Computed values

## WC-type niobium mononitride(11-20) slab (P-6m2), 4.4 Å thin film
DFT-LDA results
E_vac − EF: 4.14 eV
experimental value: NbN (phase not stated): work function 3.92 eV

## Heusler Ni2MnSn (Fm-3m), (110) surface, 8.6 Å film
RPBE results
E_vac − EF: 4.06 eV

## In, (001) film, about 7 Å thick, with Sn for the outermost In
optB86b-vdW results
remark: doubtful
E_vac − EF: 3.97 eV

## S2 Se2 Sn1 Zr1 (P2/m), nanosheet, layer number N = 1
PBE+D3(BJ) results
E_vac − EF: 5.91 eV

## Ag2 Al5 Cu3(010) slab (C2/m), 4.1 Å thin film
DFT (PBEsol) results
E_vac − EF: 4.52 eV

## Cu3 Fe1(110) slab (P4/mmm), 3.6 Å thin film
DFT-LDA results
E_vac − EF: 4.51 eV

## orthorhombic iron ditelluride(010) slab, 9.2 Å thin film
DFT (PBE) results
remark: doubtful
E_vac − EF: 4.56 eV

## La1 Lu1 Te6 (Amm2), nanosheet, 2L
PBE+D3(BJ) results
remark: doubtful
E_vac − EF: 4.88 eV

## C1 N3 Nb1 Ti3(010) slab (Cm), 7.5 Å thin film
r2SCAN meta-GGA results
E_vac − EF: 3.23 eV

## S6 Sn2 Zr1, P_S center (next to 1 Sn and 2 Zr) in a sheet, P doping level: 16.7%
DFT-LDA results
E_vac − EF: 6.50 eV

## hexagonal close-packed metallic rhodium(0001) slab, 6.5 Å thin film
rSCAN results
E_vac − EF: 5.33 eV
experimental value: Rh (phase not stated): work function 4.8 eV (value at 0 K, vacuum thermionic emission)

## NiAs2 (nickel diarsenide), thin (111)-oriented layer, thickness ≈ 10 Å
r2SCAN meta-GGA results
E_vac − EF: 4.91 eV

## PtNiGeSi (Pmc21), (010) surface, 17.9 Å film
r2SCAN meta-GGA results
E_vac − EF: 4.69 eV

## HfMoN2 (P-6m2), (11-20) surface, 7.4 Å film
DFT-LDA results
E_vac − EF: 3.93 eV

## Co1 Ru1 Si2 V2(100) slab (Pmn2_1), 3.7 Å thin film
DFT (PBE) results
E_vac − EF: 4.65 eV

## L12 Pt3Cd(111) slab, 9.2 Å thin film
DFT (PBEsol) results
E_vac − EF: 5.13 eV

## Fe (Fm-3m), (001) surface, 8.5 Å film
r2SCAN meta-GGA results
remark: doubtful
E_vac − EF: 4.96 eV
experimental value: Fe (Im-3m): work function 4.67 eV ((001) face)

## costibite CoSbS (Pmn21), (100) surface, 7.2 Å film
DFT (PBE) results
E_vac − EF: 4.67 eV

## Nb (niobium metal), (001) slab, 21.5 Å thin film
revPBE results
E_vac − EF: 3.42 eV
experimental value: work function 4.02 eV (bcc, single crystal, (001) face)

## Al1 In1 N1 Sb1(11-20) slab (P3m1), 5.9 Å thin film
DFT (PBE) results
remark: doubtful
E_vac − EF: 4.76 eV

## C5 Ta4 Zr1(100) slab (C2/m), 9.1 Å thin film
DFT (PBEsol) results
E_vac − EF: 4.46 eV
experimental value: Ta0.8Zr0.2C (alloy): work function 4.01 eV (polycrystal, 1800 K, effective work function for A = 120 A/cm2/K2, vacuum hot-pressed, thermionic emission)

## Mo5 Nb1, thin (100)-oriented layer, thickness ≈ 8 Å, indexed as {111} in the underlying cubic cell, W substituted for the outermost Mo
r²SCAN+SOC results
E_vac − EF: 4.19 eV

## Se8 Ti1 W1 Zr2 (P2/m), nanosheet, 2L
vdW-DF-cx results
E_vac − EF: 5.31 eV

## ordered NiGe0.5Si0.5(010) slab (Pmc2_1), 5.7 Å thin film
DFT (PBE) results
E_vac − EF: 4.41 eV